DFT-PBE run on Bi4AuSn4Cu (C2), (100) surface, 13.2 Å thick film finished: average nearest-neighbour interatomic distance = 2.825 Å, film thickness measured between the outermost atomic centers = 12.36 Å, minimum interatomic distance = 2.719 Å
SevenNet-0 (machine-learned potential) run on Al3Li5Ca4 (P2/m) finished: E_f = -0.1 eV/atom
DFT-PBEsol run on Ni2Co, (0001) film, film thickness ~12 Å, {111}-oriented with respect to the parent cubic axes, Ru in place of the outermost Ni finished: average nearest-neighbour interatomic distance = 2.447 Å, separation of the outermost nuclei along the surface normal = 10.16 Å, substituent–host NN distance in the slab = 2.513 Å
PET-OMAD-S (machine-learned potential) run on ordered Ta0.5Nb0.5Te2 (P-6m2), neutral point defect Va_Te (next to 3 Nb), 24-atom host supercell, chemical potentials taken from the elemental phases (remark: doubtful: it includes the strain energy of another functional's geometry) finished: ΔEf = 2.5 eV
MACE-MPA-0+D3(BJ) (machine-learned potential) run on monoclinic GaInO3 (C2/m) finished: E_f = -1.9 eV/atom
DFT (LDA) run on TiS2 (P-3m1), sheet, 2-layer-thick film finished: work function Φ = 5.9 eV
DFT-PBE run on MnNi (R-3m), (10-10) surface, 7.7 Å thick film (remark: doubtful: it includes the strain energy of another functional's geometry) finished: surface energy per unit area = 3.1 J/m2
HSE06@PBE run on AlPO4 (I-4), (100) surface, 5.1 Å film finished: valence band maximum below the vacuum level = 9.8 eV
PBE+D3(BJ) run on ordered GaTeCl0.5I0.5 (P2/m), sheet, 4-layer-thick film finished: electron band mass = 0.31 m_e
DFT-PBEsol run on HfO2 (Pca21), (100) surface, 7.8 Å thick film finished: average nearest-neighbour interatomic distance = 1.996 Å, film thickness measured between the outermost atomic centers = 6.936 Å, minimum interatomic distance = 1.919 Å
DFT-PBEsol run on ordered ScIn0.5Al0.5O3 (R3), point defect Ti_Sc (site 2 of 2), site fraction 1/8 finished: cell length a = 5.224 Å, c-axis lattice parameter = 13.95 Å, ⟨dNN⟩ (dopant site, 6-fold coordination) = 2.069 Å, relative change in volume per atom = -0.387 %
DFT-r2SCAN run on 3R-CaSi2 finished: volume per atom = 22 Å³ per atom; vs measured: CaSi2 (P-3m1): volume 22.25 Å³/atom (diffraction)
DFT-PBE run on WP (I41md), (110) surface, 4.5 Å thick film finished: surface energy per unit area = 1.8 J/m2
PBE0 run on ordered Ge2Sn0.5Si0.5N4 (R3m), neutral point defect Si_Ge (6-fold site), calculated in a cell of 28 atoms finished: calculated largest energy gap near the Fermi level = 3.307 eV, calculated electronic gap between occupied and empty levels = 3.307 eV
DFT-r2SCAN run on ordered Sn0.625Ge0.375 (P-43m), point defect Al_Ge, site fraction 1/12 finished: cell length a = 6.246 Å, ⟨dNN⟩ (dopant site, 4-fold coordination) = 2.676 Å, relative change in volume per atom = 0.157 %
PW91 run on Pd2CoFe (Pmmm) finished: calculated band gap = 0.0 eV
PET-OMat-S (machine-learned potential) run on PtSn4-type Sn4Ir, (110) surface, 8.4 Å thick film finished: surface energy per unit area = 0.7 J/m2
PBE+D3 run on CdI2-type MgI2 (P-3m1), sheet, 1 layer finished: CBM depth below vacuum = 2.7 eV
DFT (LDA) run on Bi2O2Se (I4/mmm), (101) surface, 7.3 Å thick film finished: CBM depth below vacuum = 3.3 eV
optB86b-vdW run on ordered W0.5Mo0.5Se1.5S0.5, sheet (remark: doubtful) finished: CBM depth below vacuum = 3.8 eV
PBE0 run on rutile NiF2 (P42/mnm), neutral point defect Va_F, calculated in a cell of 24 atoms finished: calculated electronic gap between occupied and empty levels = 2.250 eV, total spin magnetic moment of the cell = 1 μB, largest atomic spin magnetic moment = 1.752 μB
SevenNet-l3i5 (machine-learned potential) run on Co7Ir3 (P3m1) finished: Voigt–Reuss–Hill shear modulus = 95.97 GPa, Young's modulus (Voigt–Reuss–Hill average) = 252.7 GPa, elastic stiffness c11 = 391.3 GPa, elastic stiffness c12 = 220.3 GPa, elastic stiffness c13 = 124.0 GPa, elastic stiffness c33 = 365.4 GPa
DFT-r2SCAN run on CdPd5As (P4/mmm), neutral point defect Cd_As, calculated in a cell of 28 atoms finished: electronic density of states near the Fermi level (within about 0.4 eV) = 0.458 states/eV per atom
HSE06+D3(BJ)-ATM run on LiOH (P4/nmm), neutral point defect Va_Li, calculated in a cell of 48 atoms finished: calculated largest energy gap near the Fermi level = 5.493 eV, calculated electronic gap between occupied and empty levels = 0.412 eV, total spin magnetic moment of the cell = 1 μB, largest atomic spin magnetic moment = 0.086 μB
SevenNet-0 (machine-learned potential) run on YScIn2O6 (R3) finished: energy of mixing ΔE_mix (reference states: ScInO3 and YInO3, both in space group R3c) = 6.135 meV/atom
MACE-MPA-0 (machine-learned potential) run on Pb2HfTiO6 (I4/m) finished: highest phonon frequency at q = 0 for the cell used in the calculation = 763.4 cm⁻¹
DFT-PBEsol run on FeB4 (Pnnm) finished: volume per atom = 7 Å³ per atom; vs measured: volume 7.28 Å³/atom (diffraction)
vdW-DF2 run on Al3As2Sb (P3m1), (11-20) surface, 10.3 Å thick film finished: CBM depth below vacuum = 4.3 eV
DFT-PBE run on pyrite-type PtBi2 (Pa-3) finished: electronic density of states near the Fermi level (within about 0.4 eV) = 0.408 states/eV per atom
EAM (force field) run on AgTi2 (I4/mmm), (001) surface, 11.8 Å thick film finished: surface energy per unit area = 1.7 J/m2
DFT-PBE run on MoNb2TiN4 (P-3m1), point defect C_N (next to 3 Mo and 3 Nb), C doping level: 6.25% finished: electronic density of states near the Fermi level (within about 0.4 eV) = 0.390 states/eV per atom
DFT-r2SCAN run on Re2AlB2 (Cmmm), (110) surface, 8.8 Å film finished: average nearest-neighbour interatomic distance = 2.091 Å, film thickness measured between the outermost atomic centers = 7.620 Å, minimum interatomic distance = 1.800 Å